Simulation summary

vdW-DF2 predicts that rhombohedral Co3PtCu3 [R3m] has a computed energy band gap of 0.00 eV. PBEsol+DMFT gives tetragonal K2MnI5 [I4mm] a computed energy band gap of 0.73 eV. hybrid DFT (HSE06) predicts that a (10-10) film of MgLaCu2 (about 8 Å thick, with Co for the outermost Cu) has a computed energy band gap of 0.00 eV. HSE12s+SOC predicts that a tetragonal ordered GaP0.8Sb0.2(100) slab [I-4] (4.4 Å thick film) has a computed energy band gap of 0.00 eV. MN15-L gives CdInPSe [R3m] a computed energy band gap of 1.20 eV. DFT (r2SCAN) predicts that a film with its surfaces parallel to the (010) planes of CaMg2Cu2 (~9 Å thick, indexed on the ordered crystal's axes, outermost Mg replaced by Hg) has a computed energy band gap of 0.00 eV. DFT (r2SCAN) gives a hexagonal CoPdNi2(11-20) slab [P-6m2] (6.4 Å thick film) a computed energy band gap of 0.00 eV. hybrid DFT (HSE06) gives the (110) surface of TiAu2Cu [P4/mmm] (8.4 Å film) a computed energy band gap of 0.00 eV. DFT-PBEsol predicts that the (010) surface of Al5P4Sb [Cm] (5.9 Å film) has a computed energy band gap of 0.23 eV. HISS gives the (100) surface of SrCuCo2F8 [Cmmm] (10.2 Å film) a computed energy band gap of 4.00 eV. DFT (r2SCAN) predicts that a monoclinic Mg2Cd2S3Se(010) slab [Cm] (8.2 Å thick film) has a computed energy band gap of 2.80 eV. DFT-PBEsol gives an orthorhombic NaCaClBr2(100) slab [Cmcm] (8.2 Å thick film) a computed energy band gap of 3.62 eV. HISS predicts that a tetragonal Mg2AgGaSe4(100) slab [I-42m] (14.9 Å thick film) has a computed energy band gap of 2.22 eV. DFT-PBEsol gives a rhombohedral LaRh2CoGa4(11-20) slab [R-3m] (6.2 Å thick film) a computed energy band gap of 0.00 eV. hybrid DFT (HSE06) predicts that triclinic NaTePO5 [P-1] has a computed energy band gap of 5.23 eV. In experiments on NaTePO5 (P-1), the band gap is 3.83 eV (powder, 298 K, UV-vis-NIR diffuse reflectance). vdW-DF-C09 predicts that tetragonal HfZr2AuN [P4/mmm] has a computed energy band gap of 0.00 eV.